Relaxed structures from a DFT study of interstitial Pd in YOF (R-3m)

They can include metastable forms and reference structures, such as a clean host or a free molecule. Learned potentials proposed many of the starting structures, and made any amorphous part.

A periodic cell (F22O22PdY22, charge +2), relaxed in r2SCAN with forces of up to 0.12 eV/Å left:
67
Lattice="7.5924 -6.5752 0 -7.5924 -2.1917 6.2998 -1.8981 -7.6711 -6.2998" pbc="T T T"
F -0.037 -8.755 -5.651
F 1.984 -11.998 -5.567
Y 1.797 -9.796 -4.725
Y 3.785 -13.141 -4.542
Y -1.897 -9.859 -4.538
O 0.045 -10.915 -3.976
O 3.851 -10.677 -3.954
O -1.912 -7.662 -3.983
Pd 3.805 -8.758 -3.141
O -0.002 -13.123 -2.296
O -1.888 -9.874 -2.282
O -5.685 -9.839 -2.254
O 2.112 -9.67 -2.338
O 3.761 -6.833 -2.328
O -3.799 -6.51 -2.322
O -0.049 -6.537 -2.258
O 5.832 -9.949 -2.178
Y -3.786 -10.95 -1.759
Y -5.709 -7.644 -1.752
Y 0.006 -10.949 -1.743
Y -1.912 -7.674 -1.742
Y 0.069 -4.377 -1.698
Y 3.905 -11.022 -1.558
Y 5.816 -7.716 -1.56
Y 1.747 -7.568 -1.637
F -1.827 -12.049 -0.678
F 1.887 -11.92 -0.727
F 0.017 -8.802 -0.72
F -7.631 -8.73 -0.683
F -3.788 -8.667 -0.742
F 2.011 -5.463 -0.674
F -1.902 -5.574 -0.581
F 0.059 -2.186 -0.634
F 3.914 -8.82 -0.485
F -3.892 -10.883 0.499
F -5.67 -7.557 0.597
F -1.993 -14.242 0.693
F 0.002 -10.905 0.734
F -1.867 -7.787 0.741
F 1.846 -7.657 0.692
F 0.057 -4.402 0.699
F 5.762 -7.606 0.753
F -3.785 -4.466 0.755
Y -3.884 -8.686 1.572
Y -1.726 -12.137 1.652
Y -7.644 -8.753 1.714
Y 0.016 -8.76 1.755
Y 3.809 -8.761 1.773
Y -5.661 -5.459 1.755
Y -1.863 -5.492 1.767
Y 1.913 -5.462 1.759
O -5.813 -9.76 2.19
O 1.91 -9.835 2.295
O -7.523 -6.594 2.273
O -3.774 -6.622 2.335
O 0.023 -6.586 2.31
O 3.801 -6.562 2.281
O -1.887 -3.297 2.268
O -2.095 -10.035 2.355
O -0.021 -8.793 3.986
O -5.66 -5.47 3.997
O -1.884 -5.478 4.035
Y -3.768 -6.567 4.557
Y 0.004 -6.575 4.556
Y -5.677 -3.273 4.552
F -1.948 -7.717 5.573
F -3.842 -4.431 5.564

A periodic cell (F22O22PdY22, charge +2, atomic moments summing to 1.9 μB), relaxed in r2SCAN with forces of up to 0.15 eV/Å left:
67
Lattice="7.5924 -6.5752 0 -7.5924 -2.1917 6.2998 -1.8981 -7.6711 -6.2998" pbc="T T T"
F 0.009 -8.742 -5.614
Y 1.814 -9.913 -4.718
Y 3.806 -13.134 -4.539
Y -1.897 -9.855 -4.545
O 0.019 -10.943 -3.998
O 3.809 -10.839 -4.006
O 1.995 -7.718 -4.01
O -1.874 -7.648 -3.992
Pd 3.806 -8.758 -3.143
O 0.014 -13.13 -2.297
O -5.684 -9.863 -2.259
O -1.88 -9.86 -2.288
O 2.003 -9.8 -2.273
O 5.618 -9.797 -2.275
O 3.804 -6.677 -2.278
O -3.79 -6.555 -2.296
O 0.02 -6.555 -2.289
Y -3.783 -10.949 -1.75
Y 0.021 -10.948 -1.748
Y -5.711 -7.675 -1.744
Y -1.885 -7.674 -1.748
Y 0.004 -4.36 -1.725
Y 3.807 -11.064 -1.57
Y 1.807 -7.6 -1.575
Y 5.799 -7.602 -1.568
F -5.74 -12.104 -0.71
F -1.827 -12.065 -0.708
F 1.888 -12.048 -0.675
F -7.594 -8.75 -0.68
F 0.003 -8.774 -0.686
F -3.778 -8.691 -0.707
F -1.87 -5.467 -0.685
F 1.918 -5.455 -0.682
F 0.011 -2.199 -0.673
F 3.818 -8.755 -0.5
F -3.798 -10.954 0.514
F -1.898 -14.253 0.696
F 0.016 -10.934 0.701
F -5.702 -7.665 0.7
F -1.867 -7.659 0.69
F 1.848 -7.643 0.722
F 5.761 -7.603 0.725
F -3.795 -4.441 0.722
F 0.023 -4.383 0.695
F 3.821 -4.394 0.701
Y -1.787 -12.107 1.59
Y -3.786 -8.643 1.584
Y -7.576 -8.772 1.739
Y 0 -8.759 1.762
Y 3.803 -8.759 1.764
Y -5.687 -5.458 1.762
Y -1.861 -5.458 1.759
Y 1.901 -5.481 1.755
O -1.983 -9.906 2.287
O 1.9 -9.848 2.301
O -7.592 -6.577 2.304
O -3.782 -6.577 2.31
O 0.007 -6.577 2.313
O 3.811 -6.571 2.296
O -1.888 -3.271 2.273
O 0.002 -8.764 4.013
O -5.698 -5.484 4.007
O -1.893 -5.466 4.018
Y -3.786 -6.574 4.553
Y 0.018 -6.556 4.56
Y -5.674 -3.277 4.559
F -1.904 -7.643 5.614

A periodic cell (F22O22PdY22), relaxed in r2SCAN with forces of up to 0.12 eV/Å left:
67
Lattice="7.5924 -6.5752 0 -7.5924 -2.1917 6.2998 -1.8981 -7.6711 -6.2998" pbc="T T T"
F 0.009 -8.531 -5.622
Y -1.971 -9.821 -4.581
Y 1.971 -9.828 -4.582
Y 3.805 -13.162 -4.547
O -0.005 -10.955 -4.132
O 3.816 -10.948 -4.001
O -1.907 -7.668 -3.996
O 1.917 -7.665 -3.994
O -0.006 -13.106 -2.32
O -1.867 -9.868 -2.315
O 1.875 -9.901 -2.318
O 5.673 -9.878 -2.299
O -5.698 -9.838 -2.295
O -3.816 -6.581 -2.301
O -0.023 -6.585 -2.308
Y -3.773 -10.943 -1.75
Y 1.893 -7.709 -1.752
Y 5.681 -7.664 -1.757
Y -0.003 -10.96 -1.75
Y 3.783 -10.969 -1.736
Y -5.702 -7.655 -1.739
Y -1.907 -7.68 -1.737
Y -0.078 -4.423 -1.72
F -1.907 -12.052 -0.693
F 1.896 -12.059 -0.659
F -5.497 -11.943 -0.689
F -3.787 -8.772 -0.697
F -0.006 -8.759 -0.694
F 3.776 -8.779 -0.706
F -7.596 -8.675 -0.736
F 1.889 -5.72 -0.682
F -1.966 -5.526 -0.734
F -0.192 -2.076 -0.681
Pd 1.895 -3.291 0.003
F -1.882 -14.237 0.704
F 0 -10.959 0.656
F -3.735 -10.921 0.73
F 1.896 -7.767 0.734
F -5.693 -7.683 0.691
F -1.911 -7.672 0.697
F 5.619 -7.645 0.73
F -0.213 -4.491 0.68
F 3.994 -4.494 0.673
F -3.791 -4.389 0.69
Y -1.888 -12.048 1.734
Y -3.792 -8.764 1.733
Y 0.004 -8.788 1.735
Y 3.783 -8.777 1.745
Y -7.591 -8.735 1.749
Y 1.891 -5.564 1.722
Y -5.695 -5.482 1.745
Y -1.928 -5.499 1.748
O -1.883 -9.862 2.297
O 1.899 -9.913 2.318
O -3.833 -6.575 2.312
O -0.002 -6.601 2.29
O 3.771 -6.589 2.309
O -7.572 -6.541 2.314
O -1.918 -3.281 2.31
O -3.791 -8.774 3.992
O 0.021 -8.755 3.983
O -1.885 -5.491 3.99
O -5.695 -5.49 4.134
Y -3.729 -6.622 4.579
Y 0.007 -6.57 4.552
Y -5.691 -3.208 4.576
F -1.825 -7.707 5.567

A periodic cell (F22O22PdY22, charge +1, atomic moments summing to 1 μB), relaxed in r2SCAN with forces of up to 0.11 eV/Å left:
67
Lattice="7.5924 -6.5752 0 -7.5924 -2.1917 6.2998 -1.8981 -7.6711 -6.2998" pbc="T T T"
F 0.005 -8.616 -5.645
Y 3.796 -13.149 -4.554
Y -2.003 -9.805 -4.536
Y 1.995 -9.807 -4.534
O -0.006 -10.953 -4.172
O 3.81 -10.948 -4
O -1.914 -7.663 -3.997
O 1.913 -7.661 -3.988
O 0.001 -13.104 -2.306
O -1.873 -9.875 -2.305
O 1.866 -9.893 -2.301
O 5.677 -9.878 -2.303
O -5.695 -9.846 -2.3
O -3.811 -6.574 -2.298
O -0.019 -6.589 -2.315
Y -0.102 -4.445 -1.769
Y -3.788 -10.955 -1.734
Y -0.009 -10.957 -1.718
Y 3.784 -10.968 -1.727
Y -5.686 -7.657 -1.728
Y -1.91 -7.677 -1.729
Y 1.892 -7.691 -1.735
Y 5.69 -7.677 -1.749
F -1.916 -12.056 -0.687
F -5.571 -11.989 -0.66
F -3.788 -8.775 -0.699
F -0.009 -8.751 -0.689
F 3.779 -8.775 -0.706
F -7.596 -8.698 -0.729
F 1.89 -5.636 -0.656
F -1.943 -5.514 -0.721
F -0.118 -2.121 -0.658
F 1.9 -12.058 -0.649
Pd 1.895 -3.291 -0.001
F -0.005 -10.959 0.646
F -1.885 -14.242 0.702
F -3.756 -10.929 0.719
F -5.69 -7.69 0.686
F -1.911 -7.668 0.697
F 1.897 -7.745 0.727
F 5.636 -7.654 0.716
F 3.912 -4.454 0.653
F -3.783 -4.385 0.684
F -0.131 -4.45 0.655
Y -1.89 -12.05 1.724
Y -7.591 -8.752 1.731
Y -3.789 -8.765 1.725
Y -0.012 -8.785 1.726
Y 3.788 -8.782 1.73
Y -5.689 -5.485 1.715
Y -1.911 -5.487 1.732
Y 1.895 -5.596 1.767
O -1.888 -9.868 2.294
O 1.893 -9.914 2.304
O -3.825 -6.567 2.301
O -0.004 -6.595 2.296
O 3.785 -6.591 2.31
O -7.564 -6.549 2.298
O -1.917 -3.286 2.311
O -3.785 -8.779 3.993
O 0.007 -8.754 3.986
O -1.884 -5.486 3.988
O -5.693 -5.491 4.171
Y -3.697 -6.638 4.533
Y -5.696 -3.176 4.53
Y 0.004 -6.565 4.567
F -1.844 -7.696 5.582

A periodic cell (F22O22PdY22, charge +3, atomic moments summing to 1 μB), relaxed in r2SCAN:
67
Lattice="7.5924 -6.5752 0 -7.5924 -2.1917 6.2998 -1.8981 -7.6711 -6.2998" pbc="T T T"
F -0.015 -8.747 -5.644
Y 1.785 -9.878 -4.768
Y 3.788 -13.167 -4.547
Y -1.895 -9.869 -4.546
O 0.04 -10.928 -3.981
O 3.816 -10.674 -3.981
O -1.886 -7.66 -3.994
Pd 3.797 -8.766 -3.152
O -0.006 -13.134 -2.308
O -5.701 -9.859 -2.255
O -1.892 -9.875 -2.291
O 2.133 -9.7 -2.32
O 3.778 -6.858 -2.323
O 0.002 -6.551 -2.288
O -3.8 -6.524 -2.327
O 5.653 -9.844 -2.237
Y -3.797 -10.954 -1.778
Y -0.011 -10.963 -1.753
Y -5.728 -7.668 -1.76
Y -1.897 -7.681 -1.762
Y 0.014 -4.369 -1.727
Y 1.767 -7.587 -1.565
Y 3.838 -11.07 -1.529
Y 5.81 -7.656 -1.535
F -3.793 -8.667 -0.753
F -1.826 -12.074 -0.72
F 1.862 -11.973 -0.707
F 0.022 -8.813 -0.723
F -7.641 -8.745 -0.69
F 1.984 -5.461 -0.697
F 0.017 -2.211 -0.66
F -1.874 -5.52 -0.647
F 3.847 -8.794 -0.484
F -3.845 -10.93 0.48
F -5.716 -7.63 0.644
F -1.981 -14.264 0.695
F -0.019 -10.914 0.719
F -1.859 -7.753 0.703
F 1.828 -7.651 0.717
F 5.762 -7.605 0.748
F -3.797 -4.482 0.749
F 0.051 -4.405 0.687
F 3.867 -4.363 0.725
Y -3.835 -8.656 1.525
Y -1.764 -12.138 1.562
Y -7.604 -8.782 1.723
Y 0.014 -8.762 1.75
Y 3.8 -8.772 1.775
Y -5.692 -5.469 1.758
Y -1.862 -5.483 1.757
Y 1.903 -5.476 1.755
O -5.651 -9.881 2.233
O -2.131 -10.025 2.317
O 1.894 -9.851 2.287
O -7.591 -6.599 2.285
O -3.79 -6.627 2.323
O 0.008 -6.592 2.305
O 3.801 -6.578 2.283
O -1.889 -3.292 2.252
O -0.037 -8.797 3.978
O -5.703 -5.49 3.99
O -1.9 -5.477 4.014
Y -3.785 -6.559 4.543
Y -0.002 -6.578 4.542
Y -5.695 -3.281 4.543
F -3.861 -4.449 5.549
F -1.966 -7.691 5.571

A periodic cell (F22O22PdY22, charge -2), relaxed in r2SCAN with forces of up to 0.18 eV/Å left:
67
Lattice="7.5924 -6.5752 0 -7.5924 -2.1917 6.2998 -1.8981 -7.6711 -6.2998" pbc="T T T"
F -0.033 -8.791 -5.636
Y 3.79 -13.22 -4.585
Y -1.892 -9.872 -4.582
Y 1.902 -9.853 -4.554
O 3.787 -11.16 -4.109
O 1.728 -7.572 -4.107
O -0.044 -10.987 -4.026
O -1.905 -7.702 -4.01
Pd 3.82 -8.795 -3.068
O 0.011 -13.179 -2.296
O -5.683 -9.868 -2.269
O -1.922 -9.867 -2.297
O -3.803 -6.638 -2.294
O -0.052 -6.571 -2.282
O 1.729 -9.961 -2.202
O 5.852 -9.943 -2.198
Y -3.797 -10.951 -1.749
Y -0.055 -10.995 -1.729
Y 3.79 -11.016 -1.729
Y -5.687 -7.681 -1.721
Y -1.906 -7.677 -1.726
Y 1.874 -7.657 -1.745
Y 5.732 -7.643 -1.738
Y 0.043 -4.407 -1.736
F -1.884 -12.086 -0.687
F 1.918 -12.108 -0.687
F -5.713 -12.036 -0.669
F -7.562 -8.767 -0.676
F -3.79 -8.75 -0.684
F -0.046 -8.742 -0.659
F -1.93 -5.514 -0.666
F 1.859 -5.47 -0.659
F 0.04 -2.159 -0.675
F 3.771 -8.758 -0.475
F -3.773 -10.957 0.489
F -1.862 -14.247 0.642
F 0.049 -10.98 0.643
F 5.727 -7.689 0.664
F -5.668 -7.637 0.657
F -1.915 -7.622 0.677
F 1.877 -7.627 0.678
F -3.803 -4.413 0.678
F -0.029 -4.379 0.666
F 3.749 -4.408 0.654
Y -1.891 -12.047 1.732
Y -3.797 -8.776 1.749
Y 3.8 -8.778 1.742
Y -7.648 -8.733 1.726
Y 0.063 -8.725 1.715
Y -5.685 -5.484 1.724
Y -1.91 -5.484 1.719
Y 1.9 -5.476 1.725
O -1.718 -9.759 2.195
O 1.926 -9.861 2.288
O -7.553 -6.568 2.275
O 3.778 -6.6 2.288
O -3.793 -6.532 2.29
O -0.007 -6.54 2.29
O -1.908 -3.287 2.265
O 0.061 -8.727 4.016
O -1.879 -5.458 4.007
O -5.689 -5.448 4.005
O -3.787 -8.572 4.106
Y 0.007 -6.567 4.565
Y -3.793 -6.507 4.576
Y -5.69 -3.28 4.576
F -1.842 -7.651 5.634

A periodic cell (F22O22PdY22, charge -1, atomic moments summing to 1 μB), relaxed in r2SCAN with forces of up to 0.16 eV/Å left:
67
Lattice="7.5924 -6.5752 0 -7.5924 -2.1917 6.2998 -1.8981 -7.6711 -6.2998" pbc="T T T"
F -0.024 -8.788 -5.63
Y 3.793 -13.196 -4.577
Y -1.899 -9.869 -4.576
Y 1.873 -9.873 -4.588
O 3.79 -11.101 -4.077
O 1.782 -7.603 -4.075
O -0.031 -10.981 -4.027
O -1.9 -7.69 -4.01
Pd 3.818 -8.793 -3.064
O 0.011 -13.167 -2.297
O -5.684 -9.87 -2.274
O -1.91 -9.87 -2.297
O -3.802 -6.625 -2.292
O -0.041 -6.566 -2.284
O 1.78 -9.924 -2.237
O 5.796 -9.916 -2.235
Y -3.795 -10.954 -1.743
Y -0.029 -10.981 -1.736
Y 3.789 -11.041 -1.699
Y -5.695 -7.686 -1.729
Y -1.906 -7.681 -1.733
Y 1.847 -7.64 -1.712
Y 5.758 -7.627 -1.708
Y 0.022 -4.39 -1.737
F -5.717 -12.052 -0.678
F -1.876 -12.078 -0.691
F 1.914 -12.095 -0.69
F -7.565 -8.768 -0.676
F -3.788 -8.75 -0.686
F -0.038 -8.745 -0.664
F -1.925 -5.507 -0.674
F 1.861 -5.471 -0.67
F 0.028 -2.164 -0.682
F 3.773 -8.761 -0.501
F -3.78 -10.963 0.521
F 0.042 -10.977 0.648
F -1.864 -14.247 0.655
F 5.727 -7.674 0.672
F -5.67 -7.643 0.665
F -1.912 -7.631 0.68
F 1.869 -7.634 0.683
F -3.802 -4.417 0.684
F -0.026 -4.376 0.666
F 3.76 -4.407 0.657
Y -1.866 -12.065 1.701
Y 3.798 -8.774 1.737
Y -7.624 -8.749 1.726
Y -3.793 -8.741 1.717
Y 0.039 -8.737 1.722
Y -5.687 -5.479 1.731
Y -1.901 -5.477 1.728
Y 1.898 -5.481 1.728
O -1.767 -9.79 2.226
O 1.916 -9.859 2.288
O -7.564 -6.573 2.276
O 3.784 -6.593 2.287
O -3.792 -6.545 2.29
O -0.006 -6.549 2.291
O -1.906 -3.284 2.272
O 0.049 -8.733 4.017
O -5.693 -5.461 4.004
O -1.887 -5.465 4.009
O -3.789 -8.635 4.072
Y 0.008 -6.562 4.563
Y -3.795 -6.534 4.569
Y -5.683 -3.283 4.569
F -1.852 -7.653 5.631

A periodic cell (F22O22PdY22, charge -1, atomic moments summing to 0.6 μB), relaxed in r2SCAN with forces of up to 0.16 eV/Å left:
67
Lattice="7.5924 -6.5752 0 -7.5924 -2.1917 6.2998 -1.8981 -7.6711 -6.2998" pbc="T T T"
F -0.013 -8.805 -5.654
Y 3.789 -13.209 -4.556
Y 1.89 -9.87 -4.601
Y -1.965 -9.813 -4.562
O -1.829 -7.609 -4.068
O 3.791 -10.97 -4.035
O 0.026 -10.949 -4.013
O 1.85 -7.67 -4.026
O -0.043 -13.208 -2.353
O 5.698 -9.816 -2.395
O -1.868 -9.946 -2.331
O 1.895 -9.85 -2.331
O -3.812 -6.51 -2.278
O -0.031 -6.593 -2.2
Y 0.008 -11.023 -1.783
Y -3.823 -10.929 -1.829
Y 3.774 -10.921 -1.784
Y -2.049 -7.789 -1.821
Y -5.668 -7.715 -1.817
Y 5.688 -7.652 -1.807
Y -0.043 -4.313 -1.755
Y 1.943 -7.703 -1.749
F 3.869 -8.787 -0.761
F -0.053 -2.102 -0.779
F -5.689 -12.061 -0.737
F 1.86 -12.075 -0.745
F -1.924 -12.049 -0.73
F -0.058 -9.024 -0.703
F -3.9 -8.864 -0.725
F -7.604 -8.776 -0.683
F 2.11 -5.444 -0.721
F -2.047 -5.193 -0.674
Pd -0.058 -6.6 -0.039
F -1.92 -14.235 0.609
F 2.053 -7.863 0.641
F -5.691 -7.667 0.642
F -2.225 -7.687 0.579
F 5.689 -7.659 0.613
F 0.107 -4.125 0.623
F -0.01 -11.069 0.704
F -3.823 -10.976 0.673
F -3.926 -4.366 0.7
F 3.838 -4.338 0.682
Y -1.926 -12.077 1.677
Y 0.022 -8.859 1.681
Y -7.587 -8.761 1.694
Y -3.844 -8.789 1.705
Y 3.842 -8.747 1.744
Y -5.726 -5.497 1.722
Y -2.015 -5.488 1.677
Y 1.917 -5.419 1.673
O -0.035 -6.586 2.122
O -1.905 -9.854 2.211
O 3.731 -6.522 2.226
O -1.92 -3.376 2.211
O 1.855 -9.905 2.297
O -7.615 -6.625 2.282
O -3.856 -6.578 2.303
O -3.794 -8.789 3.944
O -0.017 -8.719 3.943
O -5.724 -5.482 4
O -1.887 -5.497 3.95
O -3.891 -2.24 3.977
Y -3.786 -6.562 4.537
Y -0.021 -6.573 4.52
Y -5.735 -3.293 4.544
F -1.925 -7.673 5.576

A periodic cell (F22O22PdY22, charge -1, atomic moments summing to 1 μB), relaxed in r2SCAN with forces of up to 0.23 eV/Å left:
67
Lattice="7.5924 -6.5752 0 -7.5924 -2.1917 6.2998 -1.8981 -7.6711 -6.2998" pbc="T T T"
F -0.051 -8.746 -5.557
Y 3.807 -13.183 -4.584
Y -1.885 -9.87 -4.57
Y 1.903 -9.868 -4.585
O 0.007 -10.967 -4.003
O -1.911 -7.679 -4.003
O 1.919 -7.688 -4.001
O 3.811 -10.971 -3.906
O 0.027 -13.177 -2.317
O -5.652 -9.867 -2.342
O -1.882 -9.851 -2.315
O 1.925 -9.865 -2.284
O 5.725 -9.906 -2.293
O -3.79 -6.581 -2.288
O 0 -6.606 -2.307
Y 0.04 -10.955 -1.767
Y -3.772 -10.939 -1.75
Y -5.669 -7.692 -1.762
Y -1.903 -7.68 -1.756
Y 5.721 -7.727 -1.77
Y 0.021 -4.406 -1.755
Y 3.814 -10.978 -1.716
Y 1.914 -7.693 -1.747
F -7.519 -8.829 -0.762
F 1.86 -5.537 -0.761
F 1.905 -12.073 -0.689
F -5.884 -11.9 -0.684
F -1.679 -11.936 -0.71
F 0.012 -8.782 -0.695
F 3.826 -8.776 -0.704
F -3.788 -8.737 -0.739
F -1.876 -5.506 -0.692
F 0.029 -2.202 -0.712
Pd -3.803 -13.182 -0.094
F -1.654 -14.351 0.673
F 0.071 -10.947 0.721
F -3.764 -10.755 0.701
F 5.718 -7.773 0.722
F -5.686 -7.699 0.672
F -1.895 -7.704 0.671
F 1.929 -7.693 0.664
F 3.58 -4.5 0.673
F -3.777 -4.394 0.674
F 0.031 -4.398 0.663
Y -1.865 -12.076 1.709
Y -7.561 -8.804 1.747
Y -3.778 -8.762 1.738
Y 0.02 -8.792 1.71
Y 3.837 -8.786 1.72
Y -5.683 -5.492 1.723
Y -1.88 -5.5 1.697
Y 1.89 -5.512 1.741
O -1.864 -9.886 2.287
O 1.933 -9.872 2.273
O -7.554 -6.588 2.294
O -3.794 -6.578 2.262
O 0.01 -6.612 2.253
O 3.815 -6.601 2.275
O -1.867 -3.327 2.275
O -1.874 -5.519 3.896
O -3.784 -8.788 3.986
O 0.019 -8.788 3.964
O -5.685 -5.497 3.987
Y -3.823 -6.616 4.547
Y 0.048 -6.623 4.549
Y -5.689 -3.283 4.518
F -1.852 -7.964 5.622

A periodic cell (F22O22PdY22, charge -2), relaxed in r2SCAN with forces of up to 0.18 eV/Å left:
67
Lattice="7.5924 -6.5752 0 -7.5924 -2.1917 6.2998 -1.8981 -7.6711 -6.2998" pbc="T T T"
F 0.125 -8.634 -5.716
F 1.835 -11.949 -5.512
Y 1.925 -9.8 -4.569
Y 3.813 -13.049 -4.544
Y -1.897 -9.83 -4.549
O 3.777 -10.898 -3.974
O -0.005 -10.821 -4.025
O -1.898 -7.622 -4.028
O 1.883 -7.619 -4.002
O 0.135 -12.948 -2.381
O -1.895 -9.779 -2.276
O 1.913 -9.788 -2.291
O -3.771 -6.545 -2.26
O 0.004 -6.52 -2.298
O 5.572 -9.996 -2.225
O -5.671 -9.814 -2.232
Y 0.04 -10.803 -1.756
Y 5.574 -7.839 -1.825
Y 0.022 -4.255 -1.839
Y -1.756 -13.847 -1.742
Y 3.737 -10.975 -1.687
Y -3.79 -10.876 -1.706
Y -5.663 -7.625 -1.737
Y -1.853 -7.597 -1.695
Y 1.868 -7.598 -1.711
F -5.653 -12.106 -0.702
F 1.895 -12.004 -0.661
F 3.739 -8.753 -0.65
F -3.76 -8.709 -0.682
F 0.026 -8.694 -0.701
F -1.83 -11.848 -0.624
F -1.856 -5.488 -0.645
F 1.936 -5.48 -0.646
F 0.121 -14.785 -0.508
F 0.279 -2.442 -0.48
F 5.344 -5.593 -0.45
F 0.066 -10.871 0.614
F 5.764 -7.817 0.62
F -2.048 -14.073 0.666
F -3.845 -10.923 0.653
F -1.819 -7.657 0.698
F -5.531 -7.554 0.719
F 1.907 -7.636 0.73
F -3.722 -4.392 0.672
F 0.021 -4.474 0.781
Y -7.584 -8.774 1.707
Y -3.82 -8.691 1.717
Y 3.877 -8.718 1.731
Y -1.835 -5.492 1.748
Y 1.927 -5.446 1.697
Y -1.778 -11.966 1.822
Y -5.748 -5.432 1.767
Y 0.042 -8.904 1.985
O -2.038 -9.792 2.232
O 2.113 -9.822 2.236
O -7.59 -6.666 2.189
O -3.677 -6.549 2.307
O 3.858 -6.549 2.286
O -1.864 -3.271 2.336
O 0.067 -6.579 2.383
O 0.022 -10.857 3.242
O -3.837 -8.79 3.978
O -5.525 -5.704 3.971
O -1.845 -5.398 4.063
Y -5.589 -3.56 4.453
Y -3.678 -6.638 4.559
Pd 0.025 -8.62 5.173

A periodic cell (F22O22PdY22, charge -1, atomic moments summing to 1 μB), relaxed in r2SCAN with forces of up to 0.21 eV/Å left:
67
Lattice="7.5924 -6.5752 0 -7.5924 -2.1917 6.2998 -1.8981 -7.6711 -6.2998" pbc="T T T"
F 0.254 -8.863 -5.633
Y 3.822 -13.132 -4.587
Y -1.881 -9.873 -4.585
Y 1.938 -9.876 -4.548
O 3.821 -10.952 -3.998
O 0.002 -10.941 -3.998
O 1.939 -7.663 -4.008
O -1.875 -7.661 -3.905
O 0.027 -13.114 -2.317
O -5.659 -9.861 -2.32
O 1.91 -9.866 -2.299
O 5.709 -9.861 -2.322
O -1.884 -9.846 -2.287
O 0.037 -6.593 -2.296
O -3.753 -6.55 -2.283
Y -3.762 -10.957 -1.76
Y 0.006 -10.945 -1.752
Y 1.925 -7.668 -1.755
Y 5.675 -7.684 -1.752
Y -5.639 -7.638 -1.77
Y 0.029 -4.415 -1.776
Y 3.823 -10.953 -1.745
Y -1.871 -7.666 -1.715
F -5.608 -12.089 -0.772
F 3.776 -8.792 -0.751
F 1.915 -12.052 -0.695
F -1.875 -12 -0.735
F -3.784 -8.763 -0.694
F 0.029 -8.763 -0.693
F -7.349 -8.605 -0.698
F -1.852 -5.459 -0.694
F 1.931 -5.464 -0.714
F 0.013 -2.463 -0.682
F -1.888 -14.022 0.7
F -3.779 -10.96 0.673
F 0.016 -10.962 0.666
F 5.512 -7.766 0.689
F -1.874 -7.659 0.675
F 1.939 -7.659 0.663
F -5.603 -7.632 0.734
F 0.039 -4.45 0.737
F -3.763 -4.383 0.662
F 3.754 -4.331 0.735
Y -1.877 -12.024 1.735
Y -7.551 -8.766 1.706
Y -3.777 -8.755 1.724
Y 0.027 -8.762 1.698
Y 3.801 -8.773 1.737
Y -5.663 -5.479 1.711
Y -1.845 -5.475 1.723
Y 1.921 -5.459 1.729
O 1.918 -9.873 2.252
O -1.884 -9.84 2.261
O -7.556 -6.572 2.279
O -3.749 -6.556 2.28
O 0.041 -6.59 2.271
O 3.817 -6.556 2.294
O -1.873 -3.296 2.281
O 0.029 -8.771 3.895
O -3.785 -8.764 3.98
O -5.672 -5.475 3.967
O -1.842 -5.469 3.969
Y -3.781 -6.549 4.523
Y 0.041 -6.529 4.548
Y -5.628 -3.31 4.543
F -2.097 -7.539 5.614
Pd 0.033 -8.783 6.187

A periodic cell (F22O22PdY22, charge +1, atomic moments summing to 1 μB), relaxed in r2SCAN:
67
Lattice="7.5924 -6.5752 0 -7.5924 -2.1917 6.2998 -1.8981 -7.6711 -6.2998" pbc="T T T"
F -0.022 -8.904 -5.764
Y 1.904 -9.986 -4.683
Y 3.784 -13.202 -4.557
O -0.032 -11.117 -4.069
O 3.751 -10.993 -4.005
O -1.845 -7.712 -4.015
O 1.762 -7.717 -3.997
Pd -0.032 -8.791 -3.148
O -0.032 -13.252 -2.27
O -5.713 -9.907 -2.29
O -1.822 -9.861 -2.297
O 1.771 -9.872 -2.287
O 5.623 -9.875 -2.307
O -3.822 -6.589 -2.296
O -0.045 -6.461 -2.24
Y -3.803 -10.981 -1.75
Y -0.032 -11.146 -1.67
Y 3.738 -10.957 -1.742
Y -5.706 -7.728 -1.739
Y 5.648 -7.688 -1.741
Y -0.045 -4.347 -1.737
Y -1.972 -7.593 -1.618
Y 1.893 -7.599 -1.617
F -5.65 -12.103 -0.712
F -1.956 -12.081 -0.692
F 1.876 -12.099 -0.684
F -7.62 -8.794 -0.661
F -3.813 -8.81 -0.704
F 3.748 -8.786 -0.698
F -2.002 -5.464 -0.667
F 1.893 -5.467 -0.653
F -0.094 -2.221 -0.704
F -0.038 -8.651 -0.531
F -0.076 -4.442 0.649
F -1.946 -14.249 0.688
F -3.849 -10.967 0.702
F -0.05 -10.971 0.655
F -5.708 -7.697 0.687
F -2.013 -7.671 0.715
F 1.931 -7.685 0.709
F 5.666 -7.703 0.693
F -3.84 -4.384 0.698
F 3.82 -4.448 0.669
Y -0.067 -2.313 1.62
Y -1.956 -12.045 1.742
Y -0.045 -8.798 1.747
Y 3.771 -8.799 1.743
Y -7.632 -8.633 1.67
Y 1.872 -5.563 1.736
Y -5.707 -5.464 1.742
Y -1.943 -5.516 1.743
Y -3.862 -8.791 1.752
O -1.954 -9.867 2.293
O 1.859 -9.87 2.277
O -3.848 -6.597 2.301
O -0.046 -6.619 2.285
O 3.797 -6.61 2.309
O -7.628 -6.519 2.266
O -1.914 -3.316 2.305
O -3.849 -8.782 4.002
O -0.038 -8.806 4.024
O -5.72 -5.482 4.016
O -1.92 -5.508 3.998
Y -3.824 -6.582 4.556
Y -0.056 -6.636 4.557
Y -5.725 -3.301 4.553
F -1.926 -7.712 5.607
